- orthorhombic ordered Cd0.2Hg0.8Se0.6Te0.4(100) slab (Imm2), film thickness 6.7 Å: HSE06 ionisation energy 5.5 eV
- hexagonal Mg3Au (P63cm), point defect In_Au, 1 out of 6: r2SCAN lattice parameter a 8.143 Å, c lattice constant 8.515 Å, average of the 11 shortest interatomic distances from the doping site 3.022 Å, change in cell volume per atom 2.411 %
- orthorhombic ScZnGaAl (Pmmm), point defect V_Sc⁰, 32-atom supercell, elemental reference states: r2SCAN E_form 2.8 eV
- rhombohedral Fe3Ga2 (R-3m): vdW-DF-cx (remark: doubtful: it includes the strain energy of another functional's geometry) formation energy from the elements -0.1 eV per atom
- Zr6NO (R-3), neutral Zr vacancy, 32-atom cell, from the pure elements: PBEsol E_form 3.5 eV
- Mg3HfAu4 (P4/mmm), (110) surface, 6.9 Å film: PBEsol surface energy 1.1 J m-2
- tetragonal RaBe2P2(100) slab (I4/mmm), film thickness 5.6 Å: BEEF-vdW (remark: doubtful: it includes the strain energy of another functional's geometry) surface energy 0.9 J m-2
- ScAgP2Se6, point defect Te_Se in a sheet, 1 out of 18: r2SCAN EA 4.0 eV
- tetragonal VRuCoGa(110) slab (P4mm), film thickness 8.4 Å: PBEsol magnetization M 0.0 μB/atom
- Nb8Fe (Fmmm), (001) surface, 6.8 Å film: PBEsol+SOC N(E) within ~0.2 eV of E_F 1.241 states/eV per atom, maximum spin magnetic moment on a single atom 1.440 μ_B, magnitude of the largest atomic orbital magnetic moment 0.040 μ_B
- monoclinic Cd3S2Se(010) slab (Cc), film thickness 7.3 Å: HSE06 mean distance to the closest neighbouring atom 2.494 Å, film thickness t from the outermost nuclear positions 5.640 Å, closest atom–atom distance 2.430 Å
- trigonal RbCdBiCl6 (P312): r2SCAN volume per atom 33 Å³/atom
- trigonal LiYbCu2P2(10-10) slab (P-3m1), film thickness 13.6 Å: MS0 WF 4.4 eV
- tetragonal HfTaN (P4/nmm): r2SCAN-L N(E) within ~0.4 eV of E_F 0.439 states/eV per atom
- monoclinic CuBiO2(010) slab (C2/m), film thickness 7.2 Å: r2SCAN+D3(BJ) EA 2.9 eV
- Ca2VIr3 (P63/mmc), neutral Ca vacancy, 36-atom cell: r2SCAN N(E) within ~0.4 eV of E_F 0.725 states/eV per atom
- SnSi5N8 (Pm), In substituting for Si (site 5 of 5), 1 in 10: r2SCANh computed maximum bandgap in the neighbourhood of the Fermi energy 2.778 eV, computed energy of the lowest unoccupied state relative to the highest occupied state 0.587 eV, net magnetic moment of the simulation cell (spin only) 1 μ_B, maximum spin magnetic moment on a single atom 0.480 μ_B
- hexagonal La3ZrSb5 (P63/mcm), point defect V_Sb⁰ (8-fold site), 36-atom supercell, elemental reference states: vdW-DF2 (remark: doubtful: it includes the strain energy of another functional's geometry) E_form 0.8 eV
- Mg3MnN3 (Cmcm): r2SCAN maximum spin magnetic moment on a single atom 1.718 μ_B
- tetragonal RuCo3Si4 (P4/mmm), point defect V_Co⁰ (site 1 of 2), 32-atom host supercell: PBEsol N(E) within ~0.4 eV of E_F 0.636 states/eV per atom, spin polarisation in the vicinity of the Fermi level -0.83 %, net magnetic moment of the simulation cell (spin only) 0.642 μ_B, maximum spin magnetic moment on a single atom 0.126 μ_B
- hexagonal ScFeSi (P-62m): r2SCAN+SOC magnetization M 0.6 μB/atom
- monoclinic Sb6Se4Te5 (C2/m), point defect Cl_Se (3-fold site), 1 out of 12: mBEEF (remark: doubtful: it includes the strain energy of another functional's geometry) substitution energy E_sub -0.5 eV
- hexagonal V4AuC2S (P-6m2), point defect Ti_V (site 2 of 2), 1 out of 16: r2SCAN+rVV10 substitution energy E_sub -0.9 eV
- α-tungsten(VI) oxide (P4/nmm): revTPSS (remark: doubtful: it includes the strain energy of another functional's geometry) formation energy from the elements -2.0 eV per atom [observed: WO3 (P21/c): formation enthalpy -842.9 kJ/mol]
- orthorhombic LiTiAlGa (Pmm2): PBEsol volume per atom 15 Å³/atom
- tetragonal Rb2PdAgF6 (I4/mmm), point defect Ag_i⁰, 30-atom supercell, elemental reference states: WC (remark: doubtful: it includes the strain energy of another functional's geometry) E_form 2.3 eV
- hexagonal Sr2CoCuP2(11-20) slab (P-6m2), film thickness 7.8 Å: MS1 EA 2.5 eV
- Ca2SnO4 (Pbam), Rh substituting for Ca, 1 in 8: PBEsol substitution energy E_sub 7.6 eV
- tetragonal HfRhNi2 (P4/mmm), point defect V_Hf⁰, 32-atom host supercell: r2SCAN average outward relaxation of the first-neighbor shell around the defect -0.078 Å, maximum host-atom displacement 0.098 Å
- triclinic CrCo3Te4Br4 (P1): PBEsol+DMFT largest lasting magnetic moment of any d shell in the paramagnetic regime 3.527 μ_B, highest instantaneous on-site magnetic moment of the d electrons 3.715 μ_B
- monoclinic Au2Ag7Ga2(010) slab (C2/m), film thickness 8.0 Å: r2SCAN (remark: doubtful) N(E) within ~0.2 eV of E_F 0.343 states/eV per atom
- AsSeCl, 2D form: PBEsol lattice parameter a 3.690 Å, thickness excluding van der Waals radii 3.068 Å